1. indium monosulfide (InS) [No. 140], under uniaxial strain of +0.75% in the [001] direction: HSE06@PBE calculated smallest valence-to-conduction band gap at the same k-point 0.805 eV [observed: unstrained InS (orthorhombic, Pnnm): smallest direct gap = 2.58 eV (single crystal, 10 K, optical absorption)]
2. Sc4InN5 [R-3m], +2.25% shear strain between [0001] and [1-100]: GGA-PBE calculated smallest valence-to-conduction band gap at the same k-point 1.375 eV
3. Sr2SnTiO6 [No. 225], uniaxial [110] strain of +2.4%, laterally clamped: rev-vdW-DF2 calculated smallest valence-to-conduction band gap at the same k-point 3.002 eV
4. thallium lead iodide (TlPbI3) [No. 221]: PW91 calculated smallest valence-to-conduction band gap at the same k-point 1.292 eV [observed: TlPbI3 (Cmcm): band gap = 2.25 eV (single crystal)]
5. cubic PZO [No. 221]: HSE06 calculated smallest valence-to-conduction band gap at the same k-point 3.476 eV
6. PbZn6S7 [No. 160]: r²SCAN calculated smallest valence-to-conduction band gap at the same k-point 1.286 eV
7. Ba3SrSn4O12 [Pmm2], +2.4% uniaxial strain along [100]: PBE+D3(BJ) calculated smallest valence-to-conduction band gap at the same k-point 1.001 eV
8. GaAl5As6 [No. 8]: GGA-PBE calculated smallest valence-to-conduction band gap at the same k-point 1.122 eV
9. ZnAl6SiN8 [No. 6]: HSE06 calculated smallest valence-to-conduction band gap at the same k-point 4.198 eV
10. rock-salt magnesia, (111)-plane biaxial strain: +1.6%: GW (G0W0@PBE) calculated smallest valence-to-conduction band gap at the same k-point 6.469 eV [observed: unstrained MgO (rock-salt, Fm-3m): band gap = 7.8 eV (approximate)]
11. ordered K0.5Li0.5BiO3 [No. 146]: HSE06@PBE calculated smallest valence-to-conduction band gap at the same k-point 0.968 eV
12. KLaNBr [No. 160], (11-20)-plane biaxial strain: +0.8%: HSE06 calculated smallest valence-to-conduction band gap at the same k-point 3.650 eV